{"compound": "tetragonal HfTiZnGa (100) surface", "space_group": "I-4m2", "system": "4.1-Å-thick slab", "method": "PET-OMAD-S (machine-learned potential)", "surface formation energy [J m-2]": 1.69}
{"compound": "trigonal BaInTeO6", "space_group": "P312", "system": "point defect In_i⁰, supercell of 27 atoms", "method": "PBEsol", "mean density of states in a window of roughly ±0.4 eV centred on E_F [states/eV per atom]": 0.000}
{"compound": "Al2Cu", "system": "(010) film, ~8 Å slab cut parallel to {110} of the cubic parent structure, with Ni occupying the outermost Cu sites", "method": "r2SCAN", "WF [eV]": 4.05}
{"compound": "Ag2Cu3Al8", "space_group": "Cmmm", "system": "neutral Al vacancy (11-fold site), 26-atom cell", "method": "r2SCAN+rVV10", "mean density of states in a window of roughly ±0.4 eV centred on E_F [states/eV per atom]": 0.257}
{"compound": "Zr5TaRu8Ga2", "space_group": "P2/m", "method": "MGGAC", "mean density of states in a window of roughly ±0.4 eV centred on E_F [states/eV per atom]": 0.268}
{"compound": "BaAgBiS3", "space_group": "P21/m", "system": "neutral Ag vacancy, 24-atom cell, from the pure elements", "method": "MS-B86bl", "remark": "doubtful: it includes the strain energy of another functional's geometry", "defect formation energy [eV]": 0.65}
{"compound": "GaAl2N3", "system": "(010) film, ~14 Å slab cut parallel to {110} of the cubic parent structure, with Sc occupying the outermost Al sites", "method": "HSEsol", "VBM depth below vacuum [eV]": 4.94}
{"compound": "tetragonal RhPd4Zn5 (101) surface", "space_group": "P4/mmm", "system": "5.9-Å-thick slab", "method": "HISS", "remark": "doubtful: it includes the strain energy of another functional's geometry", "surface formation energy [J m-2]": 1.79}
{"compound": "LaPd2Sb2", "space_group": "P4/nmm", "system": "(100) surface, 9.3 Å film", "method": "PBEsol", "surface formation energy [J m-2]": 0.88}
{"compound": "monoclinic InAt3", "space_group": "C2/m", "method": "r2SCAN+D3(BJ)", "hole effective mass (harmonic mean over directions) [mₑ]": 0.959}
{"compound": "orthorhombic CsAlH2 (100) surface", "space_group": "Cmcm", "system": "11.9-Å-thick slab", "method": "vdW-DF", "VBM depth below vacuum [eV]": 1.85}
{"compound": "monoclinic Fe2Hf3Si4", "space_group": "C2/m", "method": "HSEsol", "mean density of states in a window of roughly ±0.2 eV centred on E_F [states/eV per atom]": 0.250}
{"compound": "hexagonal ZrTiCSe", "space_group": "P6_3mc", "system": "point defect Si_C, 1/8 substitution", "method": "r2SCAN+SOC", "mean density of states in a window of roughly ±0.4 eV centred on E_F [states/eV per atom]": 0.315}
{"compound": "tetragonal Zr3Mn2Au", "space_group": "P4/mmm", "method": "PBEsol", "second-order elastic constant C33 [GPa]": 217.4, "second-order elastic constant C44 [GPa]": 7.41, "Poisson's ratio (Voigt–Reuss–Hill average)": 0.422}
{"compound": "hexagonal Zr3Au3Cu2", "space_group": "P-62m", "method": "rev-vdW-DF2", "mean density of states in a window of roughly ±0.4 eV centred on E_F [states/eV per atom]": 0.904}
{"compound": "monoclinic Cu2SiS3 (010) surface", "system": "5.5-Å-thick slab", "method": "HSE06", "calculated minimum vertical band gap [eV]": 1.061, "measured": "bulk Cu2SiS3 (Cc): band gap 2.56 eV (powder)"}